Computed values

Q: What does r²SCAN give for wolframite-type ScNbO4?
A: The calculated density is 4.80 g/cm³, the signed distance to the hull of all other phases (positive above) is -54 meV per atom and the atomization energy per atom is 7.00 eV atom⁻¹.

Task: estimate the r²SCAN+rVV10 result for a neutral Vac_Te center in NaCuTe (space group P4/nmm).
Answer: change in net magnetic moment per vacancy 0.00 μ_B

Task: estimate the r²SCAN result for the (10-10) surface of Ti2CS (space group P63/mmc).
Answer: vacuum work function 3.95 eV

Q: What does r²SCAN give for Rh4Al13 (space group C2/m)?
A: The ΔH_f is -0.65 eV atom⁻¹.

Task: estimate the r²SCAN result for LaPd2O4 (space group I4_1/a) (no spin).
Answer: ΔH_f -1.76 eV atom⁻¹

Q: What does r²SCAN+rVV10 give for the Zr3Ni3Sb4(310) surface (space group I-43d) (no spin) (remark: may be polar)?
A: The specific surface energy is 1.70 J/m2.

Q: What does r²SCAN give for the Bi17In6AsO36(2-10) surface (space group P1) (remark: perhaps lowered by a distortion)?
A: The specific surface energy is 0.39 J/m2.

Task: estimate the DD-r²SCANH with spin-orbit coupling result for CuCd2GaTe4 (space group I-42m).
Answer: calculated E_g 1.09 eV

Task: estimate the r²SCAN result for MgZr3N4 (space group I4/mmm).
Answer: calculated density 6.30 g/cm³, signed distance to the hull of all other phases (positive above) 14 meV per atom, atomization energy per atom 6.54 eV atom⁻¹ and DOS at the Fermi level 0.22 per eV per atom

Task: estimate the r²SCAN+U result for HfTi7Si8O28 (space group C2).
Answer: calculated density 3.98 g/cm³ and signed distance to the hull of all other phases (positive above) 28 meV per atom

Task: estimate the HSE result for Na2BaSi4 (space group Ima2).
Answer: calculated E_g 1.55 eV

Q: What does DD-RSH-CAM with spin-orbit coupling give for Nb2Pd3Se8 (space group Pbam)?
A: The calculated E_g is 0.83 eV.

Q: What does r²SCAN with independent particles and HSE06's gap, at long wavelengths give for Hf3GeO8 (space group I-42m) (gap: HSE06, wavelength: 589, thickness: 500)?
A: The index of refraction n(λ → ∞) at the independent-particle level is 2.05 and the Δn(ω→0) in the IPA is 0.063.

Q: What does r²SCAN+rVV10 give for half-Heusler ScAuSn (space group F-43m)?
A: The mean atomic volume is 22.2 Å³/atom.
As measured, it has a volume of 22.04 Å³/atom (diffraction).

Task: estimate the r²SCAN result for Tm2Ni12As7 (space group P-6).
Answer: calculated density 9.25 g/cm³, signed distance to the hull of all other phases (positive above) -6 meV per atom and DOS at the Fermi level 0.52 per eV per atom

Q: What does r²SCAN give for Li at infinite dilution in Co5Si2B (space group I4/mcm)?
A: The ΔH_sol(Li) is -0.19 eV, the E_sol(Li) at the solubility limit is 0.24 eV and the Li-induced volume change per dopant atom is -2.6 Å^3.

Task: estimate the r²SCAN result for SrHg2Cd9 (space group I4_1/amd).
Answer: ΔH_f -0.16 eV atom⁻¹

Q: What does r²SCAN give for Ba2Fe6O11 (space group Pnnm)?
A: The G-modulus is 39 GPa and the E-modulus is 104 GPa.

Task: estimate the r²SCAN result for Gd3InMo6O24 (space group P1).
Answer: calculated density 5.58 g/cm³, signed distance to the hull of all other phases (positive above) 17 meV per atom and atomization energy per atom 5.94 eV atom⁻¹

Q: What does r²SCAN give for BaAl2Si2 (space group P-3m1)?
A: The calculated E_g is 0.00 eV.

Q: What does HSE give for Gd4O4(BO3)Cl (space group P2_1/c)?
A: The calculated E_g is 6.14 eV.

Task: estimate the NEVPT2 result for La2Zn2O5 (space group Pnma).
Answer: position of the ³T_2(³F) band of Ni²⁺ 1.243 eV, d–d excitation energy to the ³T_1(F) state of nickel(II) 2.16 eV and ligand-field excitation energy to the ³T_1(P) state of nickel(II) 3.75 eV

Task: estimate the RPBE result for the Sr2Pt4SiAs2(001) surface (space group I-4m2).
Answer: RPBE-calculated hydrogen adsorption energy ΔE_H* -0.08 eV, E_ads of CO (RPBE) -0.843 eV and DFT-RPBE adsorption energy of atomic hydrogen minus that of CO 0.77 eV

Task: estimate the r²SCAN result for Nb7Ga24Pb (space group P4/mmm).
Answer: ΔH_f -0.19 eV atom⁻¹

Task: estimate the r²SCAN result for Pd2AgBi (space group Fm-3m).
Answer: mean atomic volume 18.2 Å³/atom

Task: estimate the r²SCAN+rVV10 result for the ordered BiTe0.5Se2.5(011) surface (space group Cmcm) (remark: perhaps lowered by a distortion).
Answer: specific surface energy 0.23 J/m2

Q: What does r²SCAN give for MgHf2N3 (space group Immm)?
A: The ΔH_f is -1.76 eV atom⁻¹.

Task: estimate the PET-MAD, on structures that it relaxed and DFT didn't result for the HfTaC2(10-14) surface (space group R-3m) (remark: on (10−14), with the saddle 0.34 eV below the gas).
Answer: activation energy for dissociative chemisorption of H2O(g) (ML potential energies and geometries) 0.00 eV

Q: What does HSEsol give for NbGe38Sb7I8 (space group R3)?
A: The calculated minimum direct band gap is 1.23 eV, the calculated E_g (with SOC) is 1.10 eV, the calculated density is 6.19 g/cm³ and the signed distance to the hull of all other phases (positive above) is 78 meV per atom.

Task: estimate the r²SCAN+rVV10 result for Cu2SiS3 (space group Cmc2_1).
Answer: G-modulus 40 GPa and E-modulus 104 GPa

Task: estimate the r²SCAN+rVV10, for its lowest face result for DyCrO3 (space group Pnma) (remark: 4f levels left out).
Answer: surface energy 2.00 J/m2 and ionization potential of the surface 5.11 eV

Q: What does r²SCAN+rVV10 give for Ga8BiAs7 (space group F-43m)?
A: The calculated density is 5.70 g/cm³, the signed distance to the hull of all other phases (positive above) is 37 meV per atom and the atomization energy per atom is 3.36 eV atom⁻¹.